DFT results

| formula | space group | system | method | remark | result | experiment |
|---|---|---|---|---|---|---|
| Ba$_7$Bi(O$_2$)$_8$ | P1 | - | PBE0 | - | average volume per atom 17.4 Å³ per atom | - |
| WRuP | Pnma | - | DFT-r2SCAN | - | elastic shear modulus 111 GPa; Young's modulus (Y) 296 GPa | - |
| V$_3$Si(310) surface | P4$_2$/n | - | DFT-r2SCAN | - | electron work function 4.16 eV | V3Si (A15 (beta-tungsten structure), Pm-3n): work function = 4.4 eV ((001) face, previous measurement quoted) |
| Ag$_3$SF | R3 | - | DFT-r2SCAN | - | ρ 6.45 g cm⁻³; decomposition energy ΔE$_d$ (compound minus competing phases) 27 meV/atom; E$_{coh}$ per atom 3.02 eV atom⁻¹ | - |
| Fe$_3$AlSi$_2$(10$\bar{1}$3) surface | P$\bar{3}$m1 | no spin | DFT-r2SCAN | - | surface energy 2.70 J/m² | - |
| In4AsP3 | Amm2 | (111) surface | DFT-r2SCAN | - | surface energy 0.83 J/m² | - |
| Rb$_{24}$La$_7$MoSb$_{16}$O$_{48}$ | P$\bar{3}$m1 | - | DFT-r2SCAN | - | average volume per atom 21.1 Å³ per atom | - |
| KLaCr$_2$O$_8$ | P2$_1$/c | - | DFT-HSE06 | - | heat of formation -2.12 eV atom⁻¹ | - |
| MgNi$_5$As$_2$ | Immm | - | DFT-r2SCAN | - | heat of formation -0.25 eV atom⁻¹ | - |
| Sc$_4$CuS$_2$ | P6$_3$/mmc | - | DFT-HSE06 | - | calculated E$_g$ 0.00 eV | - |
| Y$_4$MgPd(110) surface | F$\bar{4}$3m | - | DFT-r2SCAN | - | surface energy 1.10 J/m² | - |
| Nb$_2$Ni$_7$(001) surface | C2/m | slab: large | RPBE | - | RPBE adsorption energy of O -0.955 eV | - |
| Sc$_{15}$In$_{16}$ZrS$_{48}$ | P1 | - | HSE06+D3 | the magnetic order is undecided | net spin moment 0.01 μ_B/atom | - |
| Fe2MoAl | Fm-3m | (110) surface | DFT-r2SCAN | - | oxygen adsorption energy calculated with the r²SCAN functional -1.23 eV; nitrogen adsorption energy calculated with the r²SCAN functional -1.59 eV; r²SCAN adsorption energy difference ΔE_N* − ΔE_O* -0.355 eV | - |
| TiO(SO$_4$) | C2/c | - | an optimally tuned hybrid (PBE-based) | - | offset of the lowest direct gap above the band gap, calculated with the optimally tuned hybrid 0.00 eV; short-range HFX fraction α$_{SR}$ (tuned) 20.0 %; Wannier function spread (tuning orbital) 1.21 Å² | - |
| ordered Bi$_2$Te$_{1.5}$Se$_{1.5}$ | R3m | - | r2SCAN+D4 | - | calculated E$_g$ 0.52 eV | - |
| Ag3AsSe4 | Pmn21 | - | DFT-HSE06 | - | net spin moment 0.00 μ_B/atom | - |
| SiF4 | I-43m | - | GW (G₀W₀@r2SCAN) | - | calculated E$_g$ 13.96 eV | - |
| Mn$_6$Ni$_{16}$As$_7$(111) surface | Fm$\bar{3}$m | - | DFT-r2SCAN | - | surface energy 1.36 J/m² | - |
| Mg$_8$Zr$_{16}$N$_{23}$S | Pm | no spin | DFT-r2SCAN | - | heat of formation -1.71 eV atom⁻¹ | - |
| Ca$_{11}$Al$_{14}$O$_{32}$ | C2 | silicon replacing aluminum (Si$_\text{Al}$) | the study of a defect in HSE06 (with r2SCAN's lattice and size correction) | - | HSE06 depth of the defect's deepest level from the nearer band edge 0.19 eV; impurity donor depth below the bottom of the conduction band with the HSE06 hybrid functional 0.19 eV | - |
| Ti$_5$Ge$_4$ | Pnma | zinc interstitial (Zn$_\text{i}$) | DFT-r2SCAN | - | binding energy of an extra zinc atom to the host lattice -2.46 eV; voltage on addition of one Zn atom -1.23 V; lattice volume expansion due to a single zinc interstitial 17.2 Å3; ΔM$_{tot}$ of the cell on adding one Zn atom 0.00 μB | - |
| SnGe11N16 | Pm | (101) surface | DFT-r2SCAN | may be polar | surface energy 1.70 J/m² | - |
| α-NaFeO2-type SrHfN$_2$ | - | vacancy on the nitrogen sublattice (V$_\text{N}$) | r2SCAN, against HSE06's band edges | - | ionisation energy of the defect's deepest level with respect to the closer band edge 0.50 eV | - |
| Gd2ZrO5 | P21/c | - | DFT-r2SCAN | - | heat of formation -3.72 eV atom⁻¹ | - |
| denningite-type MnTe$_2$O$_5$ | - | - | r2SCAN+U | - | average volume per atom 15.7 Å³ per atom | volume = 15.85 Å³/atom (diffraction) |
| Sc$_3$Si(201) surface | P4$_2$/n | - | DFT-r2SCAN | - | electron work function 3.16 eV | - |
| Ba$_3$Al$_5$ | P6$_3$/mmc | - | DFT-r2SCAN | - | bulk elastic modulus 33 GPa | - |
| Bi$_{10}$Te$_3$ | R$\bar{3}$m | - | DFT-r2SCAN | - | average volume per atom 36.5 Å³ per atom | - |
| Cs$_2$CrCl$_4$ | I4/mmm | - | DFT-r2SCAN | - | heat of formation -1.96 eV atom⁻¹ | - |
| Lu$_3$Ga$_5$O$_{12}$ | Ia$\bar{3}$d | magnesium interstitial (Mg$_\text{i}$) | the study of a defect (r2SCAN, against HSE06's band edges, with one trapped carrier's self-interaction removed) | - | defect formation energy at mid-gap under the most favorable growth conditions 1.99 eV; formation energy of the interstitial with the Fermi level at midgap, referenced to the pure element -0.44 eV | - |
| Ti3GaC2 | P63/mmc | - | DFT-r2SCAN | - | elastic shear modulus 137 GPa; Young's modulus (Y) 324 GPa | - |